DFT results

AuCLa2Rh in P4/mmm, no. 123; GGA-PBEsol (remark: without LO-TO splitting); ω_max(Γ): 739 cm⁻¹
Ba3In2O6 in I4/mmm, no. 139, +2% strain along the [110] axis, no transverse cell relaxation; r²SCAN (remark: without LO-TO splitting); ω_max(Γ): 565 cm⁻¹
BeCs2K2Sb2 in R-3m, no. 166; GGA-PBEsol (remark: without LO-TO splitting); ω_max(Γ): 710 cm⁻¹
AgTi2 in I4/mmm, no. 139, under uniaxial strain of +1% in the [100] direction; GGA-PBEsol (remark: without LO-TO splitting); ω_max(Γ): 298 cm⁻¹
CdPSb in C2, no. 5, under uniaxial strain of +1% in the [100] direction; DFT-LDA (remark: without LO-TO splitting); ω_max(Γ): 422 cm⁻¹
AsB7N6 in R3m, no. 160; PET-OMat-S (machine-learned potential) (remark: without LO-TO splitting); ω_max(Γ): 1198 cm⁻¹
Cs2PbBrI3 in Immm; GGA-PBEsol (remark: without LO-TO splitting); ω_max(Γ): 108 cm⁻¹
Br2Cl2Cs2Sn in I4/mmm, no. 139; GGA-PBEsol (remark: without LO-TO splitting); ω_max(Γ): 122 cm⁻¹
ordered Cd0.25Zn0.75Se0.25Te0.75 in R3m, no. 160, pressurized to 8 GPa; r²SCAN+D4 (remark: without LO-TO splitting); ω_max(Γ): 258 cm⁻¹
AlPbTe3 in P-31m, no. 162; DFT-LDA (remark: without LO-TO splitting); ω_max(Γ): 257 cm⁻¹
BaTa2O6 (barium metatantalate) in P4/mmm, no. 123, in the unit cell of SrTa2O6; DFT-LDA (remark: without LO-TO splitting); ω_max(Γ): 957 cm⁻¹
AgAu in Pmma, on the lattice of PdAu; EAM (force field) (remark: without LO-TO splitting); ω_max(Γ): 182 cm⁻¹
Ga2AlP2Sb in I-4m2; GGA-PBEsol (remark: without LO-TO splitting); ω_max(Γ): 410 cm⁻¹
Ca3CdO4 in Pmmm, -1.5% biaxial strain in the (001) plane, other dimensions held; r²SCAN+D3(BJ)-ATM (remark: without LO-TO splitting); ω_max(Γ): 483 cm⁻¹
Mo4TaW in Cmmm, no. 65; PET-OMat-S (machine-learned potential) (remark: without LO-TO splitting); ω_max(Γ): 266 cm⁻¹
Mg2Ni3As in R-3m; r²SCAN (remark: without LO-TO splitting); ω_max(Γ): 351 cm⁻¹
ILaN2Th in P2_1/m, no. 11, pressurized to 3 GPa; GGA-PBEsol (remark: without LO-TO splitting); ω_max(Γ): 607 cm⁻¹
LiCa2NS in P4/mmm; DFT-LDA (remark: without LO-TO splitting); ω_max(Γ): 707 cm⁻¹
C2Nb4SnZn in P-6m2, no. 187; GGA-PBEsol (remark: without LO-TO splitting); ω_max(Γ): 657 cm⁻¹
ordered Cs0.5K0.5NaTe in P4mm, no. 99, under biaxial strain of +2.4% in the (110) plane; r²SCAN (remark: without LO-TO splitting); ω_max(Γ): 174 cm⁻¹
B19 PtTi in Pmma, no. 51, +3.38% [100]/[010] shear strain; r²SCAN (remark: without LO-TO splitting); ω_max(Γ): 258 cm⁻¹
ordered Mg0.5Zn0.5Se0.5Te0.5 in R3m, no. 160, under biaxial strain of +1.6% in the (0001) plane; GGA-PBEsol (remark: without LO-TO splitting); ω_max(Γ): 262 cm⁻¹
ordered PbS0.5Te0.5 in R-3m, no. 166, pressurized to 2 GPa; rVV10 (remark: without LO-TO splitting); ω_max(Γ): 171 cm⁻¹
Ca2HgPb in Fm-3m, no. 225; MACE-MPA-0 (machine-learned potential) (remark: without LO-TO splitting); ω_max(Γ): 150 cm⁻¹
Al4CoPt3 in R3, no. 146, pressurized to 1.5 GPa; r²SCAN (remark: without LO-TO splitting); ω_max(Γ): 377 cm⁻¹
alpha-mercuric sulfide, under biaxial strain of +0.8% in the (11-20) plane; r²SCAN+D3(BJ) (remark: without LO-TO splitting); ω_max(Γ): 344 cm⁻¹ [experiment: unstrained HgS (cinnabar, P3121): highest zone-centre phonon = 347.6 cm⁻¹ (powder, Raman spectroscopy)]
CdS in R3m, +0.75% biaxial strain in the (0001) plane; r²SCAN (remark: without LO-TO splitting); ω_max(Γ): 292 cm⁻¹ [experiment: CdS (F-43m): highest zone-centre phonon = 246 cm⁻¹ (film, 4.1 nm, 100 K, in situ resonant Raman)]
Mg2Si in Fm-3m, -1.2% uniaxial strain along [001]; r²SCAN (remark: without LO-TO splitting); ω_max(Γ): 289 cm⁻¹ [experiment: unstrained Mg2Si (Fm-3m): highest zone-centre phonon = 266.9 cm⁻¹ (300 K, infrared-active TO mode)]
CdK2O4Ti in I-4, no. 82; r²SCAN (remark: without LO-TO splitting); ω_max(Γ): 759 cm⁻¹
Sc4Sb3S in Cmmm, on the lattice of Sc4As3S; MACE-MPA-0 (machine-learned potential) (remark: without LO-TO splitting); ω_max(Γ): 337 cm⁻¹
Cu2AlBSe4 in I-4, +3% uniaxial strain along [001]; PET-MAD-S 1.6 (machine-learned potential) (remark: without LO-TO splitting); ω_max(Γ): 520 cm⁻¹
CInTi2 MAX phase; PET-OMat-S (machine-learned potential) (remark: without LO-TO splitting); ω_max(Γ): 632 cm⁻¹